DFT results

Task: estimate the PBE0 result for SbF₃ (Aea2, No. 41).
Answer: computed band gap 7.0 eV
Experimentally, SbF3 (Ama2) has an optical gap of 4.3 eV (UV-vis-NIR absorption edge).

Task: estimate the r2SCAN meta-GGA result for Na2TeO3 (Cm).
Answer: static dielectric constant 8

Q: What does r2SCAN meta-GGA give for HfSb (hafnium antimonide) (P2₁3, No. 198)?
A: The formation energy is -0.6 eV per atom.

Q: What does r2SCAN+D4 give for alpha-TiNBr (Pmmn, No. 59)?
A: The hole mass in the lightest direction is 0.21 mₑ, the holes' distance to the next band at their edge is 0.22 eV, the ratio of the heaviest to the lightest electron mass within the layers is 1.7 and the electron mass in the lightest direction within the layers is 0.23 mₑ.

Q: What does r2SCAN meta-GGA give for α-BaHf(PO₄)₂?
A: The volume is 15 Å³ per atom.

Q: What does r2SCAN meta-GGA give for SrZn₅ intermetallic (P6/mmm, No. 191)?
A: The magnetic moment is 0.0 μB per atom.

Task: estimate the r2SCAN meta-GGA result for Sc₄B₃C (R-3m, No. 166).
Answer: formation energy -0.7 eV per atom

Q: What does r2SCAN meta-GGA give for CaAg₂ intermetallic (Fd-3m, No. 227)?
A: The magnetic moment is 0.0 μB per atom.

Task: estimate the r2SCAN meta-GGA result for Cu₂InCrS₄ (copper indium chromium sulfide) (Cm, No. 8).
Answer: largest atomic moment 2.80 μB, magnetisation 0.00 T and lead of parallel spins over the best other order -7 meV per magnetic atom

Task: estimate the r2SCAN meta-GGA result for InBr (indium bromide) (Cmcm, No. 63).
Answer: formation energy -0.8 eV per atom
When InBr (Cmcm) is measured, the formation enthalpy is -175.3 kJ/mol (298 K).

Q: What does r2SCAN meta-GGA give for Mg₂Pd₅CdPb₂ intermetallic (P4mm, No. 99)?
A: The density is 10.30 g/cm³, the energy above competing phases is 65 meV/atom, the cohesive energy is 3.50 eV/atom and the states at Fermi level is 0.37 per eV per atom.

Q: What does Boltzmann equation in r2SCAN give for SrSc₂S₄ (strontium scandium sulfide) (Pnma, No. 62) (temperature: 300)?
A: The mean lattice thermal conductivity at 300 K by the Boltzmann equation in r2SCAN is 3.76 W/(m K), the lattice thermal conductivity in r2SCAN at 300 K in the worst direction is 2.67 W/(m K), the ratio of the lattice thermal conductivity in r2SCAN at 300 K in the best direction to that in the worst is 2.2, the mean width of the phonons, as a share of their frequency, in r2SCAN at 300 K is 1.4 % and the share of the lattice thermal conductivity that is tunnelling between modes at 300 K by the Boltzmann equation in r2SCAN is 9 %.